Simulation summary

GW (G₀W₀@PBE) gives Sr2CaMoO6 in Fm-3m, cubic (pressure: 1.5 GPa) a calculated direct gap E_g,dir of 3.534 eV. In the lab, Sr2CaMoO6 (P21/c) at ambient pressure shows a band gap of 2.7 eV (powder, diffuse reflectance).

rSCAN gives HfSi5N8 in F-43m, cubic a calculated direct gap E_g,dir of 4.008 eV.

HSE06@PBE predicts that GaAlO3 in R-3, rhombohedral (under biaxial strain of -1.6% in the (0001) plane) has a calculated direct gap E_g,dir of 5.888 eV. In experiments on GaAlO3 (alloy, R-3c), the band gap is 6.45 eV (film, XPS energy-loss onset).

SCAN gives sinoite (Si2N2O) (+3.6% (010) biaxial strain, out-of-plane dimension fixed) a calculated direct gap E_g,dir of 4.804 eV.

LDA predicts that rhombohedral perovskite LaAlO3 has a calculated direct gap E_g,dir of 3.916 eV. In experiments on it, the band gap is 5.6 eV (perovskite).

PBEsol gives Al2S3 in Cc, monoclinic a calculated direct gap E_g,dir of 2.842 eV. As measured, Al2S3 (P61) has a band gap of 4.1 eV.

GW (G₀W₀@LDA) gives wurtzite MgTe in P63mc, hexagonal a calculated direct gap E_g,dir of 3.409 eV. Experiment gives it a band gap of 3.49 eV (β, wurtzite, direct).

LDA predicts that Li2HfO3 in C2/m (+2% biaxial strain in the (001) plane) has a calculated direct gap E_g,dir of 4.667 eV.

PBE+D3(BJ) predicts that MoSTe in P63mc, hexagonal has a calculated direct gap E_g,dir of 1.297 eV.

vdW-DF-C09 predicts that ordered Ba0.5Sr0.5Zr0.5Ti0.5O3 in Pmm2, orthorhombic has a calculated direct gap E_g,dir of 2.464 eV.

HSE06 predicts that orthorhombic BaTiO3 (+1.5% (001) biaxial strain, out-of-plane dimension fixed) has a calculated direct gap E_g,dir of 4.440 eV. When unstrained BaTiO3 (tetragonal, P4mm) is measured, the smallest direct gap is 3.13 eV (single crystal, 298 K, from k^2 extrapolation, optical absorption edge).

HSE06@PBE gives PtPdF8 in C2, monoclinic ([100] axis strained by +1%, remaining dimensions unchanged) a calculated direct gap E_g,dir of 2.397 eV.

HSE03 gives CdZnV2O7 in C2, monoclinic a calculated direct gap E_g,dir of 3.594 eV.

PBEsol gives an ultrathin sheet of ordered Hf0.5Ti0.5SSe (+0.5% uniaxial strain along the shortest lattice vector) (remark: doubtful: the gap is so narrow that the bands may be crossed or inverted) a calculated direct gap E_g,dir of 0.155 eV.

WC predicts that ordered In0.5Ga0.5BN2 in P-42m, tetragonal has a calculated direct gap E_g,dir of 1.777 eV.

optB88-vdW predicts that TaNbO5 in Pmn21 (+2.4% biaxial strain in the (001) plane, other dimensions held) has a calculated direct gap E_g,dir of 2.738 eV.

LDA gives ordered CdS0.5Se0.5 in R3m, rhombohedral a calculated direct gap E_g,dir of 0.542 eV.

PBE+D3(BJ) predicts that WSeTe in P63mc has a calculated direct gap E_g,dir of 1.385 eV.

LDA predicts that sphalerite-type CdSe (constrained to the CdS lattice) has a calculated direct gap E_g,dir of 0.526 eV. Measurements on unstrained CdSe (zincblende, F-43m) find a band gap of 1.7 eV (300 K).

PBEsol predicts that Si-I has a calculated direct gap E_g,dir of 2.521 eV. When it is measured, the smallest direct gap is 3.4 eV (300 K).

GFN1-xTB (tight binding) gives WS2 in P63/mmc, hexagonal (under biaxial strain of +2.4% in the (0001) plane) a calculated direct gap E_g,dir of 1.775 eV. In the lab, WS2 (P63/mmc) shows a smallest direct gap of 1.97 eV (roughly, as the A exciton's energy, at an unstated temperature, by spectroscopic ellipsometry, on exfoliated multilayer flakes).

GW (G₀W₀@PBE) gives ordered MoS0.5SeTe0.5 in P3m1, trigonal a calculated direct gap E_g,dir of 1.169 eV.

PBEsol gives ordered LiTa0.5Nb0.5O3 in R-3, rhombohedral (under biaxial strain of -1.5% in the (0001) plane) a calculated direct gap E_g,dir of 3.042 eV.

r²SCAN gives In5GaSb6 in Pm, monoclinic (remark: doubtful: the gap is so narrow that the bands may be crossed or inverted) a calculated direct gap E_g,dir of 0.033 eV.

PBEsol gives ordered Sn0.25Si0.75O2 in P2/m, monoclinic a calculated direct gap E_g,dir of 2.982 eV.

rev-vdW-DF2 predicts that ordered W0.5Mo0.5O3 in Pm, monoclinic has a calculated direct gap E_g,dir of 2.299 eV.

LDA predicts that Mg2Zn5O7 in R3m, rhombohedral (pressure: 16 GPa) has a calculated direct gap E_g,dir of 1.116 eV.

HSE06@PBE predicts that 6H-SiC in P63mc, hexagonal (input structure: variant 1 in space group P63mc) has a calculated direct gap E_g,dir of 4.187 eV. Measurements on SiC (cubic, F-43m) find a smallest direct gap of 6.0 eV (300 K).

PBE0@PBE gives ordered Cd0.5Zn0.5S in P3m1, trigonal (under biaxial strain of +2.4% in the (10-10) plane) a calculated direct gap E_g,dir of 2.680 eV.

HSE06@PBE gives HfSi2N4 in Cc, monoclinic a calculated direct gap E_g,dir of 3.300 eV.

GLLB-SC gives tetragonal AgInSe2 a calculated direct gap E_g,dir of 0.619 eV. Experiment gives AgInSe2 (I-42d) a band gap of 1.18 eV.

GW (G₀W₀@PBE) predicts that AlNbO4 in P-4m2 has a calculated direct gap E_g,dir of 3.473 eV.